MoPtPdNi [P4mm]; PET-OMat-S (machine-learned potential); formation energy per atom: -0.2 eV/atom
(001)-oriented Au3Ag6In2 surface [C2/m], 10.1 Å film; HSE12s (remark: doubtful: it includes the strain energy of another functional's geometry); surface energy per unit area: 0.8 J/m²
(110)-oriented SrBiBS4 surface [C2/m], 11.2 Å film; r²SCAN; calculated VBM–CBM gap: 2.3 eV
Sc3Hf2ZrIr6 [Cmmm]; GGA-PBEsol; density of states within about 0.4 eV of the Fermi energy: 0.561 states/eV per atom; polycrystalline shear modulus in the Voigt-Reuss-Hill approximation: 77.47 GPa; modulus of elasticity (Hill average): 204.5 GPa; max. Γ phonon freq. (computed cell): 286.6 cm⁻¹; mixing energy relative to ScHfIr2 and ScZrIr2 in the P4/mmm structure: 1.307 meV per atom; ν_H: 0.320
Nb2Mo2AlC3 [P63/mmc]; r²SCAN; formation energy per atom: -0.5 eV/atom
(100)-oriented Ti3Pt2NiSi3 surface [Imm2], 8.1 Å film; r²SCAN; surface energy per unit area: 2.3 J/m²
SrTl [Pm-3m]; r²SCAN; density of states within about 0.2 eV of the Fermi energy: 0.524 states/eV per atom; Fermi-surface average of v_F: 8.724 10⁵ m/s
MgPd2Ga [Fm-3m], indium substitutional on magnesium (InMg), 1 in 8; optPBE-vdW; energy of substitution: 1.0 eV
SrCa6Mg2 [P4/mmm], neutral strontium vacancy (VSr), 36-atom cell; r²SCAN+SOC; density of states within about 0.4 eV of the Fermi energy: 1.034 states/eV per atom
Ag2MnF5 [C2/c]; DD-RSH-CAM; calculated maximum gap around the Fermi energy: 6.358 eV; calculated electronic gap between occupied and empty levels: 6.358 eV; maximum spin magnetic moment on a single atom: 3.568 μB
UB2O6, Zn substituting for B in a sheet, 1 in 6; r²SCAN (remark: doubtful); VBM depth below vacuum: 8.0 eV
ordered Hf0.25Zr0.75SSe [P1], neutral zirconium vacancy (VZr) (site 3 of 3), 24-atom cell; r²SCAN+D3(BJ); average outward movement of the atoms coordinating the defect site: -0.273 Å; maximum host-atom displacement Δr_max: 1.880 Å
Sc2Pt4AlGe [Amm2]; HSE; density of states within about 0.2 eV of the Fermi energy: 0.212 states/eV per atom
Cs3RbCu2P2 [Pm], neutral Cu-on-P antisite (10-fold site), 32-atom cell, from the pure elements; HSE (remark: doubtful: it includes the strain energy of another functional's geometry); energy of formation: 3.6 eV
CdZn6O7 [C2], nitrogen substitutional on oxygen (NO) (site 1 of 4), 14.3% N; PBEsol+D3(BJ); total spin moment m_s of the cell: 1 μB; maximum spin magnetic moment on a single atom: 0.524 μB
TiPd2Zn [I4/mmm]; mBEEF (remark: doubtful: it includes the strain energy of another functional's geometry); formation energy per atom: -0.7 eV/atom
(100)-oriented Ti2Ge surface [P4/nmm], 11.0 Å film; r²SCAN; average nearest-neighbor distance: 2.618 Å; slab thickness between the outermost nuclei: 9.480 Å; minimum nearest-neighbour distance: 2.542 Å
Nb4Ru [C2/m], (100) surface, 12.9 Å film; r²SCAN; average nearest-neighbor distance: 2.621 Å; slab thickness between the outermost nuclei: 11.29 Å; minimum nearest-neighbour distance: 2.466 Å
Pd2AuIn [P4/mmm], neutral gold vacancy (VAu), 32-atom cell, from the pure elements; r²SCAN-L (remark: doubtful: it includes the strain energy of another functional's geometry); energy of formation: 1.0 eV
Hg3S2Se [Cc], (010) surface, 19.0 Å film; SevenNet-l3i5 (machine-learned potential); surface energy per unit area: 0.1 J/m²
Ti3V3Pt2 [R32]; HSE; calculated VBM–CBM gap: 0.0 eV
(11-20)-oriented RbCrSe2 surface [R3m], 7.6 Å film; HSE; calculated VBM–CBM gap: 1.1 eV
Ni2FeTaO6 [R3], phosphorus substitutional on oxygen (PO) (site 1 of 2), 1 in 24; r²SCAN; total spin moment m_s of the cell: 19 μB; maximum spin magnetic moment on a single atom: 3.945 μB
pyrite-type palladium diselenide, titanium substitutional on palladium (TiPd), 1 in 8; TASK; density of states within about 0.4 eV of the Fermi energy: 0.590 states/eV per atom
Fe (iron) [P6/mmm], (11-20)-oriented surface, 3.8 Å film; r²SCAN; density of states within about 0.2 eV of the Fermi energy: 1.152 states/eV per atom; spin polarisation of the electronic states near the Fermi level: -74.35 %; maximum spin magnetic moment on a single atom: 2.962 μB
(11-20)-oriented ordered Cd0.8Zn0.2S0.2Se0.8 surface [R3m], 8.4 Å film; HISS; calculated VBM–CBM gap: 2.7 eV
RbGdTe4 [P4/nbm]; GGA-PBEsol; unit cell dimension a: 6.759 Å; c: 9.085 Å; mass per unit volume: 6.026 g/cm³; average nearest-neighbor distance: 3.026 Å; minimum nearest-neighbour distance: 2.811 Å; vs experiment: a = 6.859, c = 9.001 Å (diffraction)
NbPdTe2 [P21/c], ultrathin sheet, 2 layers; r²SCAN+D3(BJ); workfunction: 4.6 eV
Ta2Ru3Rh3 [Pm]; r²SCAN; mean nearest-neighbour (NN) distance of rhodium for a coordination number of 12: 2.737 Å; mean nearest-neighbour (NN) distance of ruthenium for a coordination number of 12: 2.732 Å
Al4Te4BrClI2 [P1]; evGW0@r²SCAN; calculated VBM–CBM gap: 3.7 eV
CaMgF4 [I41md]; HSE; cell volume per atom: 13 Å^3/atom
Sc6IrSb2 [P31m], neutral antimony vacancy (VSb), 27-atom cell, from the pure elements; r²SCAN; energy of formation: 3.9 eV